Simulation summary

According to r2SCAN+D3(BJ)+SOC, SbN2Se2 (space group C2/m) has an average volume per atom of 25.4 Å³/atom.
At the PET-OMat-S (machine-learned potential) level, scheelite-type WBaO4 (space group I4_1/a) shows an average volume per atom of 17.7 Å³/atom.
At the vdW-DF3-opt2 level, Sc3BrCl2I6 (space group Cm) shows a conduction-band effective mass of 3.02 m0.
At the HSE06 level, MoYO3 (space group Pnma) (remark: not the ground state) shows a net spin moment of 0.60 μ_B/atom.
According to PBEsol, D03 Fe3Ge (uniaxial [111] strain of +2.4%) has an average volume per atom of 11.3 Å³/atom. Experimentally, unstrained Fe3Ge (P63/mmc) has a volume of 12.21 Å³/atom (diffraction).
According to r2SCAN, AuCuLu10 (space group I4/mmm) (uniaxial [001] strain of -1.2%) has a mean transverse normal strain of 0.337 %.
According to r2SCAN, NiIr2La2 (space group Immm) (biaxial ε_∥ = +1.5%, (001) plane) has a unit cell dimension a of 4.342 Å, a unit-cell edge length b of 5.760 Å, a unit-cell parameter c of 8.535 Å, a crystal density of 11.22 g/cm3, an average nearest-neighbour interatomic distance of 2.720 Å and a distance from nickel to the closest atom in its first coordination shell of 2.576 Å.
At the rev-vdW-DF2 level, Ba5TeSe4 (space group Immm) (remark: doubtful: it includes the strain energy of another functional's geometry) shows a ΔH_f of -2.03 eV/atom.
At the HSE06 level, Al2AgRu3Ti2 (space group I-4m2) shows a ΔH_f of -0.75 eV/atom.
At the PET-MAD-S 1.6 (machine-learned potential) level, NaCsTe (space group P4/nmm) shows a frequency of the highest optical mode at Γ in the computed cell of 179.9 1/cm.
At the LDA level, AlIrMnTa (space group F-43m) (uniaxial [111] strain of +0.75%) (remark: without LO-TO splitting) shows a highest-frequency Γ mode without LO–TO splitting of 320 1/cm.
According to HSE06, Na2FrAsS4 (space group I-42m) has a computed E_g^dir of 3.341 eV.
According to PBEsol+DMFT, NiO (space group R-3m) (uniaxial [1-100] strain of -2%) has a largest local d moment surviving at long times in the paramagnet of 1.877 Bohr magnetons and a maximum instantaneous local moment of a d shell of 1.907 Bohr magnetons.
At the r2SCAN level, PbRhTiLi (space group F-43m) shows a hole effective mass (harmonic mean over directions) of 0.841 m0.
According to MACE-MPA-0 (machine-learned potential), MnAu7 (space group I4/mmm) (remark: doubtful) has a θ_D from elastic constants of 147.8 K.
At the PBEsol+DMFT level, AgRu (space group Pmma) shows a largest local d moment surviving at long times in the paramagnet of 0.266 Bohr magnetons, a maximum instantaneous local moment of a d shell of 1.620 Bohr magnetons and a ratio of the quasiparticle effective mass to the band mass of 1.305.
At the HSE06 level, Ru3MoSi4 (space group R3) shows an elastic tensor component C33 of 471.4 GPa, an elastic tensor component C44 of 66.73 GPa, a ν (Hill average) of 0.317, a polycrystalline longitudinal sound velocity of 6.753 km s⁻¹, a polycrystalline shear wave velocity of 3.499 km s⁻¹ and a θ_D from elastic constants of 494.3 K.
At the PET-OMat-S+D3(BJ) (machine-learned potential) level, Hg3MgS3Te (space group Pmn2_1) shows an average volume per atom of 27.1 Å³/atom.
At the PBEsol level, NiMn2Cr (space group Fm-3m) (biaxial ε_∥ = +3.6%, (001) plane) (remark: doubtful) shows an average volume per atom of 11.6 Å³/atom.
According to RPA@r2SCAN, RbLiPdF6 (space group P312) has a ΔH_f of -2.16 eV/atom.
According to PET-OMat-S (machine-learned potential), HfWSi (space group Fmmm) has a lowest ω_opt(Γ) (< 0 if imaginary) of 102.0 1/cm.
According to SOGGA, NbTiGe (space group P4/nmm) has an average volume per atom of 15.8 Å³/atom.
At the SCAN+rVV10 level, Sc2VPO8 (space group I-4m2) shows a hole effective mass (harmonic mean over directions) of 5.082 m0 and a mixing energy relative to ScVO4 and ScPO4 in the I41/amd structure of 8.518 meV/atom.
At the PBEsol level, SnSi3 (space group P-3m1) shows an average volume per atom of 23.3 Å³/atom.
According to MACE-MPA-0 (machine-learned potential), AuLaBaO4 (space group I4mm) (cell parameters taken from BaLaCuO4) has a lowest ω_opt(Γ) (< 0 if imaginary) of -41.67 1/cm.
According to mTASK, AlBN2 (space group R3m) (at 3 GPa) has a computed band gap of 4.59 eV.
According to BLYP, Cd3Mg2S3Se2 (space group R3m) has a θ_D from elastic constants of 239.4 K.
At the r2SCAN level, Na2YSbS4 (space group P2/m) shows a crystal density of 3.510 g/cm3, an average nearest-neighbour interatomic distance of 2.792 Å, a unit cell dimension a of 6.920 Å, a unit-cell edge length b of 3.968 Å, a unit-cell parameter c of 7.013 Å and a β (conventional cell) of 109.0 deg.
According to LDA (VWN), AlCu3 (space group P6_3/mmc) has a near-Fermi-level density of states (DOS, window half-width ≈ 0.2 eV) of 0.317 states/eV per atom.
According to r2SCAN, AlKCs2Cl6 (space group Fm-3m) (remark: without LO-TO splitting) has a highest-frequency Γ mode without LO–TO splitting of 338 1/cm.
At the PET-MAD-S 1.6 (machine-learned potential) level, Ga2In3N5 (space group Imm2) shows a bulk modulus B of 155 GPa.
At the MN15 level, In2HgSe2 (space group R-3m) shows a computed E_g^dir of 2.638 eV.